Compound & Symmetry & Case & Method & Remark & Result & measured \\
\hline
defect chalcopyrite ZnIn$_2$Te$_4$ & - & +1% equibiaxial strain in (001), other strain components zero & revPBE+D3(BJ) & - & calculated E$_{gap}$ 1.1 eV & unstrained ZnIn2Te4 (I-4): band gap 1.4 eV (roughly, a direct gap, at an unstated temperature, by optical absorption) \\
PtGe2 & P6/mmm & - & PET-OMat-S (machine-learned potential) & - & cell volume per atom 17 Å^3/atom & PtGe2 (Pnnm): volume 17.39 Å³/atom (diffraction) \\
TiVHg & I4mm & - & PET-OMat-S (machine-learned potential) & without LO-TO splitting & highest-frequency Γ mode without LO–TO splitting 261 1/cm & - \\
Fe$_2$ZrWO$_8$ & Amm2 & - & LDA+U & not the ground state & maximum local spin moment 4.220 μB & - \\